DFT-PBE gives BaSr3F8 in Pm-3m a mass density of 4.320 g cm⁻³, an average nearest-neighbor distance of 2.567 angstrom, an a-axis lattice constant of 5.965 angstrom and an avg. NN distance at the Ba site (8 neighbors) of 2.657 angstrom.

PET-OMAD-S+D3(BJ) (machine-learned potential) gives SnF2Br2 in Cmmm (+2.4% biaxial strain in the (010) plane) a strain energy of 10.07 meV per atom and a mean in-plane normal stress in the tension-positive convention of 2.397 GPa.

DFT-PBE gives FeCo2CSn in P4/mmm (+3.38% shear strain between [001] and [110]) an average nearest-neighbor distance of 2.082 angstrom, a minimum distance from Co to its nearest neighbors of 1.922 angstrom and a first-shell Co bond distance (max.) of 1.922 angstrom.

PBE+D3 gives lithium bismuth selenide (LiBiSe2) in P4mm a harmonic mean of the directional hole effective masses of 0.166 m0.

DFT-PBE predicts that Pt2PdSi in P21/m (on the lattice of Pt2GeSi) has a calculated electronic band gap of 0.00 eV.

revPBE gives Nb2Zr4C3N3 in P-3m1 (P-3m1 order with 17% unlike pairs) an average DOS within approximately ±0.4 eV of the Fermi level of 0.282 states/eV per atom.

PET-OMAD-S (machine-learned potential) gives AuCs2PI6 in P4/mmm a formation energy from the elements of -0.79 eV per atom.

PET-MAD-S 1.6+D3(BJ) (machine-learned potential) gives scandium gallium nitride (ScGaN2) in P4/mmm (-0.8% uniaxial strain along [110]) a strain energy of 0.691 meV per atom and a tension-positive uniaxial stress of -2.734 GPa.

revPBE gives AlFe2B2 MAB phase (+1.6% biaxial strain in the (001) plane) a net spin moment of 0.51 Bohr magnetons per atom. When unstrained AlFe2B2 (orthorhombic AlFe2B2 type, Cmmm) is measured, the saturation moment per atom is 0.5 μB (powder, SQUID magnetometry).

PET-MAD-S 1.6 (machine-learned potential) gives wurtzite zinc sulfide (-1% biaxial strain in the (0001) plane) a lowest optical phonon frequency at Γ (imaginary shown as negative) of 68.95 1/cm.

r²SCAN+D3(BJ)-ATM predicts that w-BN in P63mc (+1.6% biaxial strain in the (10-10) plane, other dimensions held) has a lowest optical phonon frequency at Γ (imaginary shown as negative) of 482.4 1/cm and a direction-averaged optical dielectric constant of 4.496. Experimentally, unstrained BN (cubic, F-43m) has an electronic permittivity of 4.5 (300 K).

SCAN gives PbCaHf2O6 in I-42m (remark: doubtful: it includes the strain energy of another functional's geometry) a formation energy from the elements of -3.26 eV per atom.